ZrSi2 (Cmcm): theory against experiment

Resistivity at 300 K
- calculated, phonons alone in r²SCAN, at 300 K: 17.06 μΩ cm
- calculated, PBEsol: 15.72 μΩ cm
- calculated, r2SCAN: 16.9 μΩ cm
- experiment: 35 μΩ cm (295 K)